At the PET-OMat-S (machine-learned potential) level, orthorhombic La-Cu compound La<sub>3</sub>Cu (Cmcm, #63) shows a volume of 31 Å³/atom.

According to PET-MAD-S 1.6+D3(BJ) (machine-learned potential), CH4N2Se (Pmc21) has a volume of 11 Å³/atom.

At the PET-OMat-S (machine-learned potential) level, Ca6W2N6O (R-3) (at 3 GPa) shows a volume of 16 Å³/atom.

According to PBEsol, Ba2YLuAu2Te6 (C2/m) has a volume of 30 Å³/atom.

At the PBEsol level, orthorhombic cesium rubidium mercury arsenide CsRbHg<sub>4</sub>As<sub>2</sub> (Pmm2, #25) shows a volume of 32 Å³/atom.

According to MACE-MPA-0 (machine-learned potential), tetragonal calcium cobalt nickel silicide CaCoNiSi<sub>2</sub> (P4<sub>2</sub>/mmc, #131) has a volume of 15 Å³/atom.

According to MS-PBEl, cubic gold antimonide Au<sub>3</sub>Sb (Pm-3m, #221) has a volume of 19 Å³/atom.

At the r2SCAN+D3(BJ) level, orthorhombic C<sub>4</sub>H<sub>10</sub>N<sub>2</sub>O<sub>4</sub> (Pccn, #56) (ε<sub>biax</sub> = +1% in the (010) plane) shows a volume of 8 Å³/atom. Experimentally, unstrained C4H10N2O4 (Pccn) has a volume of 8.60 Å³/atom (293 K, diffraction).